Neutral V_{Cd} in ordered Cd0.5Zn0.5S (R3m) (28-atom cell, from the pure elements) was studied in PBE (remark: doubtful: it includes the strain energy of another functional's geometry), where its E_form equals 3.31 eV.

ordered Ge0.5Si2.5N4 (I-4) was studied in PBE, where its lattice constant a equals 6.536 Å and its c equals 6.584 Å.

the defect stannite In2Se4Zn (101) surface (15.7 Å film) was studied in HSE06@PBE, where its calculated minimum direct band gap equals 1.667 eV. As measured, In2Se4Zn (I-42m) has a band gap of 1.82 eV (film, 293 K, optical absorption).

Within LDA, a sheet of VOCl (Pmmn) (2 layers) is found to have a cleaving energy of 0.19 J/m^2.

the Co3Se4 (001) surface (C2/m) (5.3 Å film) was studied in PBEsol, where its surface energy equals 0.96 J/m^2.

Hf2ZrVTiN5 (Imm2) was studied in PET-OMat-S (machine-learned potential), where its polycrystalline transverse sound velocity equals 3.232 km s⁻¹ and its Debye temperature from elastic wave velocities equals 485.9 K.

Within PBE, the SiTi (010) surface (Cmmm) (8.4 Å film) is found to have an average distance from each atom to its closest neighbor of 2.636 Å, a film thickness (nucleus to nucleus) of 6.327 Å and a minimum interatomic distance of 2.634 Å.

Within optB88-vdW, the ordered Zr0.2Ti0.8N (001) surface (Immm) (7.6 Å film) is found to have a D(E) averaged from about 0.2 eV below to about 0.2 eV above EF of 0.566 states/eV per atom.

Within PBEsol, F4InLi (Pbcn) is found to have a volume of 11.6 Å³/atom. In experiments on F4InLi (Pbcn), the volume is 11.54 Å³/atom (diffraction).

Within PBE+D3(BJ), 1T-Se2Sn is found to have a lattice constant a of 3.841 Å, a c of 6.008 Å, a calculated density of 5.984 g/cc, an average distance from each atom to its closest neighbor of 2.731 Å and an average spacing between neighboring layers of 6.008 Å. In the lab, it shows a = 3.81, c = 6.14 Å (single crystal) and a density of 6.01 g/cm³ (trigonal).

Within PBEsol, the MgO (001) surface (Fm-3m) (6.3 Å film) is found to have a surface energy of 1.02 J/m^2. Measurements on the (001) surface of MgO (Fm-3m) find a surface energy of 1.2 J/m² ((001) face, extrapolated to 0 K).

Within HSEsol, NaCrSe2 (R-3m) is found to have a calculated energy band gap of 1.28 eV.

Within PBEsol, olivine-type Mn2S4Si (remark: not the ground state) is found to have a calculated energy of the lowest unoccupied state relative to the highest occupied state of 0.000 eV.

the B4 MgSe (11-20) surface (10.5 Å film) was studied in r2SCAN, where its EA equals 3.03 eV.

Within PBE0@PBE, 3C-SiC (F-43m) is found to have a calculated energy band gap of 2.91 eV. As measured, it has a band gap of 2.4 eV (3C, indirect).

Within PBE+D3(BJ), neutral Sb_{Te} (next to 3 In, 2 Sb and 1 Te) in InSbTe3 (P-1) (30-atom cell, from the pure elements) (remark: doubtful: it includes the strain energy of another functional's geometry) is found to have an E_form of 0.48 eV.

Neutral W_{Mo} (site 1 of 2) in ordered W0.25Mo0.75Te2 (Imm2) (24-atom cell, from the pure elements) was studied in vdW-DF-cx (remark: doubtful: it includes the strain energy of another functional's geometry), where its E_form equals 0.66 eV.

GaInS3 (R32) was studied in PBE, where its bulk modulus K equals 76 GPa.

Within PBE, NiSi2 (Fm-3m) is found to have a volume of 13.5 Å³/atom. Measurements on it find a volume of 13.17 Å³/atom (diffraction).

the CHf4N (100) surface (Cmmm) (3.8 Å film) was studied in PBEsol, where its D(E) averaged from about 0.2 eV below to about 0.2 eV above EF equals 0.925 states/eV per atom.

Neutral H_{i} in AuTh (Cmcm) (under +1.5% of biaxial strain in the (001) plane, 24-atom cell) was studied in optB88-vdW, where its D(E) averaged from about 0.4 eV below to about 0.4 eV above EF equals 0.951 states/eV per atom.

the BFe (001) surface (Cmcm) (10.3 Å film) was studied in r2SCAN, where its calculated energy band gap equals 0.00 eV. Experimentally, bulk BFe (Pnma) has a band gap of 0 eV (a metal, no gap).

Within PBE, Mg_{Ga} in GaP (P3m1) (1 in 18) (remark: doubtful) is found to have a substitutional energy of 0.59 eV.

An atomically thin sheet of Nb4SiTe4 (Pbam) (1 layer) was studied in PET-MAD-S 1.6+D3(BJ) (machine-learned potential), where its cleaving energy equals 0.37 J/m^2.

ordered AlP0.2As0.8 (Cm) was studied in PBEsol+D3, where its hole effective mass mh* harmonically averaged over directions equals 0.257 m₀.

Within HSEsol, an atomically thin sheet of Pt4SSe5Te2 (remark: doubtful: it includes the strain energy of another functional's geometry) is found to have an alloy formation energy referenced to the corresponding Pt2Se3Te and Pt2S3Te sheets of 0.333 meV per atom.

the HNb (001) surface (I4/mmm) (9.8 Å film) was studied in LDA, where its D(E) averaged from about 0.2 eV below to about 0.2 eV above EF equals 0.952 states/eV per atom.

The (11-20) surface of ZrNb3C4 (R-3m) (6.4 Å film) was studied in PBEsol, where its surface energy equals 3.40 J/m^2.

CuO4Se (Cmcm) was studied in PBE+U, where its highest spin moment of any atom equals 0.743 Bohr magnetons. When CuO4Se (Pnma) is measured, the ordered moment is 0.9 μB (for Cu, 7.2 K).

the ordered Hf0.4Zr0.6N (100) surface (C2/m) (13.9 Å film) was studied in r2SCAN+SOC, where its workfunction equals 3.94 eV.

ordered Mg0.5Zn0.5O (Pmn21) was studied in revPBE, where its calculated energy band gap equals 1.88 eV. In the lab, Mg0.5Zn0.5O (alloy, P63mc) shows a band gap of 4.5 eV (film).

the ordered Hg0.5Zn0.5S (11-20) surface (R3m) (4.0 Å film) was studied in PBE+D3(BJ), where its IP equals 5.99 eV.